With HSE12, we obtain for Pt2Si (space group I4/mmm) ((100)-plane biaxial strain: +2.4%) a lowest ω_opt(Γ) (< 0 if imaginary) of 127.0 1/cm.
Calculations on ZnPdPtSi2 (space group C2) with r²SCAN yield a DOS near E_F (about ±0.4 eV) of 0.278 states/eV per atom, a max. Γ phonon freq. (computed cell) of 403.5 1/cm and a ΔE_mix vs. C2/m ZnPt2Si2 and C2/m ZnPd2Si2 of -6.716 meV/atom.
Calculations on Sr2GaSi (space group Amm2) with GGA-PBEsol yield a volume of 28 A^3/atom.
Calculations on LiInAs (space group P-3m1) with PET-MAD-S 1.6 (machine-learned potential) yield a lowest ω_opt(Γ) (< 0 if imaginary) of 49.73 1/cm.
With PET-MAD-S 1.6 (machine-learned potential), we obtain for NaLaO2 (space group R3m) (remark: doubtful: the cell is unstable against strain in DFT) a stiffness matrix element C11 of 96.80 GPa, a stiffness matrix element C12 of 91.66 GPa, a stiffness matrix element C13 of 2.28 GPa, a stiffness matrix element C33 of 86.65 GPa and a stiffness matrix element C44 of -365.1 GPa.
With DFT-LDA, we obtain for Sc2ZrN2 (space group Immm) a heat of formation of -1.9 eV atom⁻¹.
With GGA-PBEsol, we obtain for Hf8CN (space group Fm-3m) (lattice fixed to that of Ti8CN) a calculated E_g of 0.0 eV.
With AM05, we obtain for TaNbAgNi (space group P4mm) a volume of 16 A^3/atom.
With MACE-MPA-0 (machine-learned potential), we obtain for CrAuSe4 (space group P2/m) a Voigt–Reuss–Hill shear modulus of 22.53 GPa, a VRH Young's modulus of 57.06 GPa, a Voigt-Reuss-Hill Poisson ratio ν_VRH of 0.266, a polycrystalline longitudinal sound velocity of 3.268 km s⁻¹, a polycrystalline transverse sound velocity of 1.845 km s⁻¹ and a θ_D from the mean sound velocity of 212.9 K.
With GGA-PBEsol, we obtain for Zn4GaAl (space group Pmmm) a bulk modulus of 82 GPa.
Calculations on Hf3Pd3Cu2AuIn3 (space group Imm2) with DFT-LDA yield a DOS near E_F (about ±0.4 eV) of 0.416 states/eV per atom.
Calculations on HfCu2Si2 (space group I4/mmm) with DFT-LDA (remark: doubtful: it includes the strain energy of another functional's geometry) yield a heat of formation of -0.4 eV atom⁻¹.
With r2SCAN+SOC, we obtain for ZrTaSi (space group Imma) a calculated E_g of 0.0 eV.
Calculations on Sc5FeS6 (space group P-31m) with GGA-PBEsol (remark: not the ground state) yield a polycrystalline transverse sound velocity of 3.906 km s⁻¹ and a θ_D from the mean sound velocity of 505.3 K.
With DFT-LDA, we obtain for BaSrTe2 (space group P4/mmm) (+1% uniaxial strain parallel to [001]) a calculated E_g of 1.6 eV.
With GGA-PBEsol, we obtain for Ti2ZnNi3Al2 (space group P-4m2) a calculated E_g of 0.0 eV.
Calculations on Mo6GeSi (space group Pm-3) with TPSS yield a volume of 15 A^3/atom.
With optB88-vdW, we obtain for ZnSb2Se (space group R3m) (remark: doubtful: the gap is so narrow that the bands may be crossed or inverted) a calculated E_g of 0.1 eV.
With optB86b-vdW, we obtain for SrCaSb2O4Cl2 (space group Amm2) an electron effective mass of 0.72 m₀.
With PET-OMAD-S (machine-learned potential), we obtain for NiAu2Zn (space group P4/mmm) a stiffness matrix element C44 of 71.42 GPa, a Voigt-Reuss-Hill Poisson ratio ν_VRH of 0.358, a polycrystalline longitudinal sound velocity of 3.878 km s⁻¹, a polycrystalline transverse sound velocity of 1.823 km s⁻¹ and a θ_D from the mean sound velocity of 251.7 K.
Calculations on In2GaAl3P6 (space group C222) with PET-MAD-S 1.6 (machine-learned potential) yield a bulk modulus of 74 GPa.
With HSE, we obtain for CdZn3Te4 (space group P-4m2) (+1.6% biaxial strain in the (001) plane) a calculated E_g of 1.9 eV.
Calculations on Ti3Mo2Pd (space group P4/mmm) with GGA-PBEsol yield a calculated E_g of 0.0 eV.
Calculations on Mg2Sc6C (space group Fm-3m) with r²SCAN yield a Voigt-Reuss-Hill Poisson ratio ν_VRH of 0.280.
With GGA-PBEsol, we obtain for Zr3Ge3N8 (space group R-3m) a static dielectric constant κ of 32.
With HSE, we obtain for In3GaAs2Sb2 (space group Cm) a volume of 30 A^3/atom.
With GGA-PBEsol, we obtain for alpha-Mg a volume of 22 A^3/atom. Experiment gives it a volume of 23.79 Å³/atom (diffraction).
Calculations on Sr3CaS2O2 (space group Cmmm) with r²SCAN yield a harmonic mean of the directional hole effective masses of 0.906 m₀ and a max. Γ phonon freq. (computed cell) of 336.9 1/cm.
With GLLB-SC, we obtain for Tl2PbGeBr6 (space group R3) an electron effective mass of 0.47 m₀.
Calculations on TaSi2 (space group Fddd) (sheared by +6.75% between the [100] and [001] axes) with SevenNet-0 (machine-learned potential) yield a strain-induced change in total energy of 12.95 meV/atom and a shear stress τ of 4.201 GPa.
With PET-OMAD-S (machine-learned potential), we obtain for ScS (space group P-6m2) a bulk modulus of 98 GPa.
With HSE, we obtain for Sr2Ag (space group Pnnm) (P = 2 GPa) a volume of 41 A^3/atom.